HSE06@PBE gives orthorhombic MgZn3O4 in Amm2, #38 (-3.6% [010] uniaxial strain) a calculated direct gap Eg,dir of 2.945 eV. As measured, Mg0.25Zn0.75O (alloy, wurtzite, P63mc) has a band gap of 3.8 eV (film, 300 K, optical absorption). PBE+rVV10L gives monoclinic YSc2AlN4 in Cm, #8 (biaxial ε∥ = +2%, (001) plane) a calculated direct gap Eg,dir of 1.091 eV. HSE06 predicts that a sheet of MgZnAsCl (in-plane strain: -0.5%, biaxial) has a calculated direct gap Eg,dir of 1.984 eV. r2SCAN predicts that tetragonal MoWO6 in P4/mmm, #123 has a calculated direct gap Eg,dir of 0.522 eV. GW (G₀W₀@PBE) predicts that MgZnO2 in P3m1 has a calculated direct gap Eg,dir of 3.452 eV. In the lab, MgZnO2 (alloy, P63mc) shows a band gap of 4.5 eV (film). LDA gives monoclinic Si3GeC2 in Cc, #9 (biaxial ε∥ = +1.2%, (001) plane) a calculated direct gap Eg,dir of 0.209 eV. HSE06@PBE predicts that diopside (calcium magnesium metasilicate) in C2/c, #15 (biaxial ε∥ = -2%, (001) plane) has a calculated direct gap Eg,dir of 7.449 eV. r2SCANh predicts that tetragonal zirconium orthosilicate in P-4m2, #115 has a calculated direct gap Eg,dir of 3.948 eV. GW (G₀W₀@PBE) gives KNbO3 in Pm-3m (+3% biaxial strain in the (001) plane) a calculated direct gap Eg,dir of 2.740 eV. WC gives trigonal Mo2S2SeTe in P3m1, #156 a calculated direct gap Eg,dir of 0.537 eV. LDA gives trigonal Zn8S7Se in P3m1, #156 (at p = 20 GPa) a calculated direct gap Eg,dir of 2.236 eV. r2SCAN predicts that rhombohedral aluminium hydride in R-3c, #167 (at p = 4.5 GPa) has a calculated direct gap Eg,dir of 3.789 eV. Measurements on AlH3 (R-3c) at ambient pressure find an optical gap of 3.72 eV (powder, UV-vis diffuse reflectance absorption edge).